We ran WC on the (100) face of rutile WO2 (slab thickness = 10.0 Å) and found that its WF is 5.94 eV. Measurements on WO2 (P21/c) find a work function of 4.95 eV.
When the (110) face of Ru2NbTi (space group P4/mmm, #123) (slab thickness = 8.7 Å) is calculated with DFT-PBE, the WF is 4.44 eV.
When a freestanding sheet of HfTe2 (space group P-3m1, #164) (2-layer) is calculated with DFT (LDA), the WF is 4.97 eV.
When the (001) face of GdB12 (space group Fm-3m, #225) (slab thickness = 7.5 Å) is calculated with DFT-PBEsol, the WF is 5.21 eV.
We ran revPBE on the (100) face of MoWTa (space group Fmm2, #42) (slab thickness = 4.8 Å) and found that its WF is 3.32 eV.
When the (0001) face of epsilon-Mn (slab thickness = 4.0 Å) is calculated with DFT-PBE (remark: doubtful), the WF is 4.86 eV. As measured, Mn (α, I-43m) has a work function of 3.83 eV.
We ran DFT-r2SCAN on the (100) face of MnP-type NiGe (slab thickness = 7.9 Å) and found that its WF is 4.75 eV.
When the (010) face of CoYC2 (space group Amm2, #38) (slab thickness = 9.0 Å) is calculated with revPBE, the WF is 3.96 eV.
When the (010) surface of CoAl6 (space group Immm) (7.5 Å film) is calculated with DFT-r2SCAN, the WF is 4.12 eV.
When a freestanding sheet of HfGeSe3S is calculated with r2SCAN+rVV10, the WF is 6.20 eV.
When a film with its surfaces parallel to the (110) planes of CdO (≈8-Å-thick layer) is calculated with DFT-PBEsol, the WF is 4.92 eV.
We ran DFT-PBE on the (001) face of CuP2 (space group P2_1/c, #14) (slab thickness = 3.4 Å) and found that its WF is 5.27 eV.
When the (100) surface of LiFeAs (space group P4/nmm) (3.8 Å film) is calculated with revPBE, the WF is 3.92 eV.
When the (11-20) surface of L11 CoPt (space group R-3m) (6.8 Å film) is calculated with DFT-PBE, the WF is 4.79 eV.
When the (100) face of FeNaAs (space group P4/nmm, #129) (slab thickness = 9.8 Å) is calculated with DFT (LDA) (remark: doubtful), the WF is 3.66 eV. As measured, FeNaAs (P4/nmm) has a work function of 2.45 eV (on the (001) face, by laser photoemission, on a cleaved crystal).
We ran rev-vdW-DF2 on a freestanding sheet of C (space group R-3m, #166) (3-layer) and found that its WF is 4.44 eV. Experiment gives C (graphene, P63/mmc) a work function of 4.39 eV (monolayer, threshold X-PEEM).
When the (11-20) face of TaSiC2 (space group R3m, #160) (slab thickness = 8.0 Å) is calculated with DFT-PBEsol, the WF is 4.17 eV.
We ran DFT-PBEsol on the (100) face of FeMnCaP2 (space group I-4m2, #119) (slab thickness = 7.6 Å) (remark: doubtful) and found that its WF is 4.14 eV.
When the (010) face of Pd2Ag3LiH4 (space group Amm2, #38) (slab thickness = 4.6 Å) is calculated with DFT-PBE, the WF is 4.50 eV.
When the (11-20) face of VZrHfN3 (space group P3m1, #156) (slab thickness = 9.5 Å) is calculated with DFT-PBE (remark: doubtful), the WF is 3.22 eV.
We ran DFT (LDA) on the (10-10) face of SnGa (space group P6_3/mmc, #194) (slab thickness = 3.8 Å) and found that its WF is 4.37 eV.
When the (001) face of fcc In (slab thickness = 7.0 Å) is calculated with DFT-PBEsol, the WF is 4.23 eV. In experiments on In (phase not stated), the work function is 4.12 eV (polycrystal or average over low-index faces).
When the (11-20) face of WC-type MoP (slab thickness = 8.0 Å) is calculated with DFT-PBE, the WF is 4.41 eV.
We ran DFT-r2SCAN on the (11-20) face of L11 NiCu (slab thickness = 5.0 Å) and found that its WF is 4.53 eV.